Within PBE, tetragonal ordered Ba$_{0.5}$Ca$_{0.5}$ZrO$_{3}$ (space group P4/mmm) is found to have a volume per atom of 14.7 Å³ per atom. Within r2SCAN, Al5P4As (space group I-4) (+1.2% uniaxial strain along [001]) is found to have a volume per atom of 21.0 Å³ per atom. Experimentally, unstrained BN (F-43m) has a volume of 5.91 Å³/atom (diffraction). w-BN (-2.4% uniaxial strain along [1-100]) was studied in PET-OMAD-S (machine-learned potential), where its volume per atom equals 5.8 Å³ per atom. Within LDA, rhombohedral ordered Sc$_{0.5}$In$_{0.5}$N (space group R$\bar{3}$m) is found to have a volume per atom of 11.6 Å³ per atom. Within PBE+U, hexagonal Mn$_{3}$Zn$_{2}$SbO$_{8}$ (space group P6$_{3}$mc) is found to have a volume per atom of 11.9 Å³ per atom. rhombohedral Al$_{2}$Mo$_{3}$Nb$_{3}$ (space group R32) (+2% biaxial strain in the (0001) plane) was studied in PBEsol, where its volume per atom equals 16.2 Å³ per atom. Within RPBE, CrFeB2 (space group Pmc21) (remark: doubtful) is found to have a volume per atom of 8.4 Å³ per atom. Within r2SCAN, orthorhombic TaBiPb$_{2}$O$_{6}$ (space group Amm2) is found to have a volume per atom of 16.9 Å³ per atom. Within LDA, TaTi3Si4 (space group Pmmm) (-1.6% uniaxial strain along [100]) is found to have a volume per atom of 14.1 Å³ per atom. tetragonal Nb$_{2}$HfBa$_{3}$O$_{9}$ (space group P4/mmm) was studied in PBEsol, where its volume per atom equals 13.7 Å³ per atom. Measurements on unstrained Ba2YInSe5 (Cmc21) find a volume of 29.37 Å³/atom (153 K, diffraction). Ba2YInSe5 (space group Cmc21) (-0.5% biaxial strain in the (001) plane) was studied in PBEsol, where its volume per atom equals 28.7 Å³ per atom. tetragonal Ni$_{5}$Fe$_{2}$Pt$_{3}$ (space group P4/mmm) was studied in PBE, where its volume per atom equals 12.7 Å³ per atom. Within PBEsol, SnSi11 (space group P3m1) is found to have a volume per atom of 21.0 Å³ per atom. trigonal TlIr$_{2}$Ge$_{2}$ (space group P$\bar{3}$m1) was studied in PET-OMat-S (machine-learned potential), where its volume per atom equals 18.8 Å³ per atom. trigonal ordered Sn$_{0.5}$Ge$_{0.25}$Si$_{0.25}$ (space group P3m1) (+0.75% biaxial strain in the (0001) plane) was studied in LDA, where its volume per atom equals 26.8 Å³ per atom. BaSr2Hf3O9 (space group P-3m1) was studied in PBE, where its volume per atom equals 14.3 Å³ per atom. As measured, unstrained ZnS (8-layer polytype, P63mc) has a volume of 19.71 Å³/atom (diffraction). Within LDA, 8H-ZnS (-3% biaxial strain in the (0001) plane) is found to have a volume per atom of 18.2 Å³ per atom. Experiment gives unstrained K4ZnP2 (R-3m) a volume of 34.53 Å³/atom (diffraction). K4ZnP2 (space group R-3m) (+1.5% biaxial strain in the (0001) plane) was studied in PET-OMat-S (machine-learned potential), where its volume per atom equals 35.8 Å³ per atom. SnGeO4 (space group Cmmm) (-2% biaxial strain in the (001) plane) was studied in PBE, where its volume per atom equals 10.9 Å³ per atom. orthorhombic CrZrHfN$_{3}$ (space group Imm2) was studied in PBEsol (remark: doubtful), where its volume per atom equals 10.6 Å³ per atom. tetragonal AgTiHf (space group I4mm) (+0.5% biaxial strain in the (100) plane) was studied in PBEsol, where its volume per atom equals 18.3 Å³ per atom. Ge2TeSe (space group Pmc21) (-1.2% uniaxial strain along [100]) was studied in rev-vdW-DF2, where its volume per atom equals 26.0 Å³ per atom. orthorhombic Co$_{2}$MoTi (space group Cmmm) was studied in AM05, where its volume per atom equals 12.4 Å³ per atom. InB2N3 (space group Cm) was studied in PET-OMAD-S (machine-learned potential), where its volume per atom equals 10.6 Å³ per atom.